Q: What does PBE0 give for CsPbSnI5 (Fmmm)?
A: The calculated energy gap is 3.09 eV.

Task: estimate the LDA result for SnSi3 (P3m1).
Answer: lowest zone-centre optic mode frequency (negative when imaginary) 71.47 cm⁻¹

Q: What does PBEsol give for SrMnBi2 (I-4m2) (uniaxial [110] strain of +2.25%, laterally clamped)?
A: The largest local magnetic moment (spin contribution) is 3.745 Bohr magnetons, the strain energy is 3.816 meV atom⁻¹ and the uniaxial stress σ (positive in tension) is 1.990 GPa.
In the lab, unstrained SrMnBi2 (I4/mmm) shows an ordered moment of 3.75 μB (single crystal, for Mn, 10 K, single-crystal neutron diffraction).

Task: estimate the r2SCAN result for AgAsSe2 (R-3m) (remark: doubtful).
Answer: electronic density of states near the Fermi level (within about 0.2 eV) 0.077 states/eV per atom

Q: What does PW91 give for Zn2SSe (P4/mmm)?
A: The electronic density of states near the Fermi level (within about 0.2 eV) is 0.167 states/eV per atom, the G_VRH is 43.35 GPa, the E_Hill is 109.6 GPa, the single-crystal elastic constant C11 is 131.4 GPa, the single-crystal elastic constant C12 is 53.14 GPa and the single-crystal elastic constant C13 is 47.18 GPa.

Task: estimate the PBEsol result for ZrTi2PdSi4 (Pm) (+1.5% biaxial strain in the (010) plane).
Answer: distance from palladium to the furthest atom in its first coordination sphere 2.841 Å and lattice strain perpendicular to the (010) planes -1.392 %

Q: What does PET-MAD-S 1.6 (machine-learned potential) give for TaTi4C5 (I4/mmm) (ε_biax = +1.6% in the (100) plane)?
A: The cell volume per atom is 10.7 Å3/atom.

Q: What does r2SCAN give for rock-salt scandium monosulfide (Fm-3m) (under biaxial strain of +1.5% in the (110) plane, other dimensions fixed) (remark: without LO-TO splitting)?
A: The highest phonon wavenumber at q = 0 (without LO–TO splitting) is 302 cm⁻¹.

Q: What does PBEsol0 give for SnSiO3 (P2/c)?
A: The calculated energy gap is 4.07 eV.

Q: What does MACE-MPA-0+D3(BJ) (machine-learned potential) give for Li8HfO6 (R-3) (ε_biax = -1.5% in the (0001) plane)?
A: The strain energy is 2.902 meV atom⁻¹ and the ⟨σ_∥⟩ (tension positive) is -3.648 GPa.

Q: What does r2SCAN give for Tl2CdSe2O6 (R-3m) (at the lattice parameters of K2CdSe2O6) (remark: doubtful)?
A: The effective mass of electrons is 0.67 m₀.

Task: estimate the PBEsol result for Ta2NbWO8 (P2/m).
Answer: electronic density of states near the Fermi level (within about 0.4 eV) 0.450 states/eV per atom